DFT results

tetragonal MoBO4 in #82 was studied in PET-OMat-S (machine-learned potential) (remark: doubtful: it relaxed to a cell whose proportions differ from the given one's by over 8%), where its volume per atom equals 15.2 A^3/atom.

Within r²SCAN, monoclinic FeCo3Au3 in #8 (under uniaxial strain of +3% in the [100] direction) is found to have an average DOS within approximately ±0.2 eV of the Fermi level of 0.606 states/eV per atom, a spin polarization ratio near the Fermi energy of -58.51 %, a largest local magnetic moment (spin contribution) of 3.169 μ_B, a strain energy of 2.703 meV/atom and an axial stress under uniaxial loading (tensile positive) of 1.906 GPa.

Within SCAN, AuZrP2 in P4/nmm is found to have a calculated bandgap energy of 0.00 eV.

Within r²SCAN, rhombohedral Co2NiAl5 in #166 (at p = 3 GPa) is found to have a total magnetic moment per atom of 0.46 μ_B/atom.

orthorhombic Nb4CN3 in #65 was studied in PET-MAD-S 1.6 (machine-learned potential), where its lowest optical-branch frequency at the BZ center (negative for an imaginary mode) equals 79.71 1/cm.

Within LDA, orthorhombic ordered Al0.625Ga0.375N in #21 is found to have an electron band mass of 0.33 m_e.

Within HISS, Pt3Fe2Ni2 in Imm2 (at 15 GPa) is found to have an average DOS within approximately ±0.2 eV of the Fermi level of 0.266 states/eV per atom, a spin polarization ratio near the Fermi energy of -20.82 % and a largest local magnetic moment (spin contribution) of 3.346 μ_B.

inverse Heusler Fe2CoGe (under uniaxial strain of +2% in the [001] direction) was studied in WC, where its total magnetic moment per atom equals 1.25 μ_B/atom. Experimentally, unstrained Fe2CoGe (F-43m) has a saturation moment per atom of 1.35 μB (polycrystal, 5 K, SQUID magnetometry at 5 T).

cubic Cr3Co in #223 was studied in LDA (remark: doubtful), where its volume per atom equals 10.6 A^3/atom.

monoclinic Ti2CdCl4 in #12 was studied in PET-OMat-S (machine-learned potential), where its volume per atom equals 27.3 A^3/atom.

tetragonal CsKNa2Zn4P4 in #107 was studied in N12, where its volume per atom equals 22.5 A^3/atom.

cubic Ba2SrMnO6 in #225 was studied in PBEsol, where its total magnetic moment per atom equals 0.10 μ_B/atom.

Within SevenNet-l3i5 (machine-learned potential), rhombohedral B5SbAs4 in #160 is found to have an incompressibility of 115 GPa.

GaS in R-3m (+2.4% uniaxial strain along [11-20], other dimensions held) was studied in HSE06+D3, where its calculated direct band gap equals 2.383 eV, its hole conductivity effective mass (directional harmonic mean) equals 0.533 m_e, its strain energy equals 4.332 meV/atom and its axial stress under uniaxial loading (tensile positive) equals 2.951 GPa. When GaS (3-layer polytype, R-3m) is measured, the band gap is 2.55 eV (film, room-temperature photoluminescence).

CuSeO3 in P21/m was studied in HSE06, where its largest local magnetic moment (spin contribution) equals 0.737 μ_B. Measurements on CuSeO3 (monoclinic, P21/c) find an ordered moment of 0.46 μB (for Cu, 1.5 K, neutron diffraction).

Within HSE06, rhombohedral La2Co17 in #166 (remark: doubtful: it includes the strain energy of another functional's geometry) is found to have a ΔHf of -0.06 eV atom⁻¹.

Within RPA@PBEsol, tetragonal MnNi2Al in #123 (remark: doubtful: it includes the strain energy of another functional's geometry) is found to have a ΔHf of -0.39 eV atom⁻¹. Measurements on MnNi2Al (alloy, Pm-3m) find a formation enthalpy of -128 kJ/mol (high-temperature direct reaction calorimetry).

Fe3TlCd2 in P4/mmm was studied in HSE06, where its calculated bandgap energy equals 0.00 eV.

rhombohedral NaCdI3 in #148 (under biaxial strain of +2% in the (0001) plane) was studied in HSE06, where its calculated bandgap energy equals 3.22 eV.

tetragonal Fe3Pd5 in #123 (uniaxial strain ∥ [100]: -2.4%, transverse dimensions constant) was studied in PBEsol, where its average DOS within approximately ±0.2 eV of the Fermi level equals 0.678 states/eV per atom, its spin polarization ratio near the Fermi energy equals -50.49 %, its largest local magnetic moment (spin contribution) equals 2.966 μ_B, its strain energy equals 8.771 meV/atom and its axial stress under uniaxial loading (tensile positive) equals -8.990 GPa.

orthorhombic C2H3P in #36 was studied in vdW-DF-cx, where its hole conductivity effective mass (directional harmonic mean) equals 2.277 m_e.

rhombohedral Ta2WCo9 in #160 was studied in MACE-MPA-0 (machine-learned potential), where its ΔHf equals -0.18 eV atom⁻¹.

Within B3LYP, orthorhombic BeHgGe2P4 in #40 is found to have a calculated bandgap energy of 1.01 eV.

tetragonal GdZnAsO in #129 was studied in r²SCAN, where its volume per atom equals 17.6 A^3/atom.

Within LDA, Cd3PbSe4 in Pm-3m (on the lattice of Cd3PbS4) is found to have a ν_VRH of 0.348, a longitudinal acoustic velocity (polycrystalline average) of 4.611 km/s, a transverse elastic wave velocity in the polycrystal of 2.228 km/s and a θD^el of 271.3 K.

monoclinic C5H10F6N2O4Se2 in #14 was studied in SevenNet-0+D3(BJ) (machine-learned potential), where its G_VRH equals 2.79 GPa, its aggregate Young's modulus Y (VRH) equals 7.57 GPa and its ν_VRH equals 0.357.

Within r²SCAN, orthorhombic TaRuCu2 in #59 is found to have a volume per atom of 13.6 A^3/atom.

Within SG4, Sc2CoIn8 in P4/mmm is found to have an average DOS within approximately ±0.4 eV of the Fermi level of 0.444 states/eV per atom.

rhombohedral Pt3Cu4 in #160 (under biaxial strain of -1% in the (0001) plane) was studied in PET-OMat-S (machine-learned potential), where its volume per atom equals 13.5 A^3/atom.

Within HSE06, Ni2W2S3Se5 in P3m1 is found to have a calculated bandgap energy of 0.00 eV.

trigonal ordered YAs0.5Sb0.5 in #156 (at p = 1.5 GPa) was studied in PBEsol, where its average DOS within approximately ±0.2 eV of the Fermi level equals 0.185 states/eV per atom.

monoclinic Pd8InSn2 in #12 was studied in r²SCAN, where its θD^el equals 237.9 K.